{"compound": "Sn3PbSeS3", "space_group": "P4/mmm", "method": "PET-OMat-S (machine-learned potential)", "θD from elastic constants [K]": 229.8}
{"compound": "W₂MoSi₆", "system": "(100) surface slab, approximately 12 Å in thickness, {112}-oriented in the parent tetragonal frame, germanium in place of the outermost silicon", "method": "PBEsol", "workfunction [eV]": 4.66}
{"compound": "3R graphite (C)", "method": "rev-vdW-DF2", "a-axis length [angstrom]": 2.465, "unit-cell edge length c [angstrom]": 9.892, "ρ_calc [g/cm^3]": 2.299, "mean nearest-neighbour distance [angstrom]": 1.423, "mean layer spacing [angstrom]": 3.297, "experiment": "a = 2.461, c = 10.064 Å (graphite β, rhombohedral, 298 K); C (phase not stated): density = 3.52 g/cm³ (single crystal, 298 K, listed as crystal)"}
{"compound": "IrCo₄", "space_group": "C2/m", "method": "PET-OMat-S (machine-learned potential)", "K0 [GPa]": 170}
{"compound": "Zr₂CuSe₄", "space_group": "I4₁/amd", "system": "neutral Zr vacancy, 28-atom supercell, referenced to the pure elements", "method": "PBE", "remark": "doubtful: it includes the strain energy of another functional's geometry", "E_form [eV]": 3.04}
{"compound": "CuO(101) surface", "space_group": "P4₂/mmc", "system": "5.1 Å thick film", "method": "LDA", "workfunction [eV]": 6.00, "experiment": "CuO (C2/c): work function = 5.34 eV (photoemission)"}
{"compound": "RbYCdAs2", "space_group": "Cmc21", "system": "(010) surface, 15.0 Å film", "method": "PET-OMat-S (machine-learned potential)", "surface energy [J/m²]": 0.73}
{"compound": "ordered Ga₀.₅Al₁.₅O₃", "space_group": "R3", "method": "AM05", "theoretical widest gap in the density of states around EF [eV]": 5.213, "theoretical energy separation between the highest filled and lowest empty states [eV]": 5.213, "experiment": "Ga0.5Al1.5O3 (alloy, R-3c): band gap = 7.88 eV (film, XPS energy-loss onset)"}
{"compound": "Zr₂Ni", "space_group": "I4/mcm", "system": "Cu on the Ni site, 25% Cu doping, +1.2% biaxial strain in the (001) plane", "method": "LDA", "mean density of states in a window of roughly ±0.4 eV centred on EF [states/eV per atom]": 1.069}
{"compound": "BiSbTe₃", "space_group": "R3m", "system": "two-dimensional structure, 2 ML", "method": "HSE06", "remark": "doubtful", "electron affinity [eV]": 4.39}
{"compound": "Sn₂SiGe₃N₈", "space_group": "Pm", "method": "PET-OMAD-S (machine-learned potential)", "formation energy from the elements [eV/atom]": -0.19}
{"compound": "V₃Bi₂", "space_group": "R3̄m", "method": "PBEsol", "volume per atom [Å3/atom]": 18.5}
{"compound": "zinc-blende AlP(110) surface", "space_group": "F4̄3m", "system": "5.8 Å thick film", "method": "r2SCAN", "electron affinity [eV]": 5.12}
{"compound": "AgInCr₄Se₈", "space_group": "F4̄3m", "system": "neutral Ag-on-Cr antisite, 28-atom supercell, referenced to the pure elements", "method": "PBEsol", "E_form [eV]": 1.72}
{"compound": "ordered Cs₀.₅Na₀.₅Cl(112̄0) surface", "space_group": "R3̄m", "system": "11.1 Å thick film", "method": "PBE", "surface energy [J/m²]": 0.15}
{"compound": "MgO", "system": "(110) surface slab, with a thickness of about 10 Å", "method": "HSE06@PBE", "theoretical electronic band gap [eV]": 3.68}
{"compound": "Hf₂TiSnS₄Se₄", "space_group": "Cm", "method": "PBE+D3(BJ)", "ρ_calc [g/cm^3]": 5.896, "mean nearest-neighbour distance [angstrom]": 2.524, "a-axis length [angstrom]": 11.82, "unit-cell parameter b [angstrom]": 7.321, "unit-cell edge length c [angstrom]": 8.634, "conventional unit cell angle β [deg]": 133.1}
{"compound": "rhombohedral LaCoO₃", "method": "r2SCAN", "remark": "doubtful: the gap is so narrow that the bands may be crossed or inverted", "theoretical electronic band gap [eV]": 0.13, "experiment": "band gap = 0.3 eV (at an unstated temperature, by optical conductivity)"}
{"compound": "rock-salt AgCl(110) surface", "space_group": "Fm3̄m", "system": "9.6 Å thick film", "method": "PBE", "remark": "doubtful: it includes the strain energy of another functional's geometry", "surface energy [J/m²]": 0.23}
{"compound": "AlIn3Ga2As6", "space_group": "P1", "method": "PBEsol", "volume per atom [Å3/atom]": 25.4}
{"compound": "ordered Hf₀.₂Zr₀.₈O₂", "space_group": "I4/m", "method": "PBEsol", "a-axis length [angstrom]": 8.000, "unit-cell edge length c [angstrom]": 5.059, "ρ_calc [g/cm^3]": 7.215, "mean nearest-neighbour distance [angstrom]": 2.187, "separation of the closest pair of atoms [angstrom]": 2.183}
{"compound": "Heusler MnCo₂Si", "space_group": "Fm3̄m", "method": "PBEsol", "mean density of states in a window of roughly ±0.2 eV centred on EF [states/eV per atom]": 0.308, "average vF [10⁵ m/s]": 5.059, "DOS spin polarization near EF [%]": 97.77, "maximum site-projected spin moment [μ_B]": 2.853, "experiment": "ordered moment = 3.57 μB (Heusler, for Mn)"}
{"compound": "Zn3In2S6", "space_group": "P3m1", "system": "neutral Zn vacancy (site 3 of 3), 33-atom cell", "method": "r2SCAN+D3(BJ)", "remark": "doubtful: the moment doesn't fit the electron count, so bands are partly filled on this k-mesh", "net spin magnetisation per cell [μ_B]": 0.843, "maximum site-projected spin moment [μ_B]": 0.071}
{"compound": "ordered InSb₀.₇₅As₀.₂₅", "space_group": "P4̄3m", "system": "Pb on the In site, substitution level 1/16", "method": "PBE", "remark": "doubtful", "substitution energy [eV]": 0.68}